Simulation summary

As7 Mg2 Na1 Si4 in #4; LDA; G-modulus 23 GPa; modulus of elasticity 62 GPa
Hg2 Mg4 Si1 in #123; r2SCAN; magnetization M 0.0 Bohr magnetons per atom
(210) S1 Tl1 surface in #225; PBEsol; work function Φ 4.2 eV
(103) B2 Se4 Zn1 surface in #82; r2SCAN; surface energy per unit area 0.4 J m⁻²
H8 Li2 Mg7 Te4 in #82; r2SCAN; ΔEf -0.5 eV per atom
La4 O4 Se3 in #38; r2SCAN+rVV10; magnetization M 0.0 Bohr magnetons per atom
Be1 Cl2 in #142; r2SCAN+rVV10; r2SCAN phonon thermal conductivity in the a direction at 300 K from Boltzmann transport theory 1.41 W/mK; b-axis κl at T = 300 K obtained by solving the BTE with the r²SCAN functional 1.41 W/mK; c-axis κ_lat at 300 K from first-principles Boltzmann transport (r²SCAN) 1.82 W/mK; phonon mean free path at 50% cumulative lattice thermal conductivity at 300 K (BTE, r2SCAN) 21.7 nm; κL (avg., isotopically pure, 300 K, r2SCAN-BTE) 1.57 W/mK; four-phonon scattering fraction for heat-carrying modes at 300 K from the Boltzmann transport equation with r2SCAN 9.0 %
(211) Al1 Be3 Rh4 surface in #229; r2SCAN; surface energy per unit area 2.6 J m⁻²
Ge1 Ru2 Ti1 in #123; HSE06; calculated VBM–CBM gap 0.0 eV
(100) B2 Co1 Nb2 surface in #127; r2SCAN; work function Φ 4.4 eV
Ta2CN in P-6m2; r2SCAN; ΔEf -0.8 eV per atom
Br2 N4 Se1 Zr4 in #166; r2SCAN+D4; G-modulus 30 GPa; modulus of elasticity 78 GPa
B5 Ir3 La3 Rh6 Si1 in #189; r2SCAN; bulk elastic modulus 212 GPa
B4 Hf1 Sc1 in #51; r2SCAN; cell volume per atom 10 Å^3/atom
Tc2Os3C in P63/mmc, (0001) surface; r2SCAN; surface energy per unit area 2.7 J m⁻²
Cd1 Mg2 Sb6 Sr3 Zn3 in #62; r2SCAN; cell volume per atom 29 Å^3/atom
Cs2MgGeTe4 in C2/c; r2SCAN+rVV10; magnetization M 0.0 Bohr magnetons per atom
Br1 Cl5 Rb2 in #31; HSE06; calculated smallest direct gap 3.83 eV; calculated Eg^SOC 3.73 eV
B6 Ta2 Tm1 in #191; anisotropic Eliashberg theory in r2SCAN; Tc (anisotropic Eliashberg, r2SCAN) 0.7 K
rock-salt PbTe; r2SCAN+rVV10 (remark: without LO-TO splitting); top zone-centre optical mode 32 cm-1; vs lab value: highest zone-centre phonon = 31.7 cm⁻¹ (a transverse optical mode, at 300 K)
RaPrCuS3 in Pnma; HSE06 (remark: with a line 92% as strong at 180 cm⁻¹); ν (strongest IR line, HSE06) 201 cm-1
Al5 Ga1 Sc2 in #123; PBEsol; electrical resistivity at 300 K 8 μΩ·cm
In2 Mg1 Te4 in #82; r2SCAN+rVV10; cell volume per atom 35 Å^3/atom
monoclinic ZrO2 in P21/c; r2SCAN+rVV10; ρ 5.84 g cm⁻³; decomposition energy ΔEd (compound minus competing phases) -375 meV atom⁻¹; cohesive energy of the solid 7.69 eV per atom; vs lab value: density = 5.7 g/cm³ (baddeleyite, specific gravity), cohesive energy = 7.63 eV per atom (monoclinic, atomization enthalpy at 298 K, thermochemical cycle)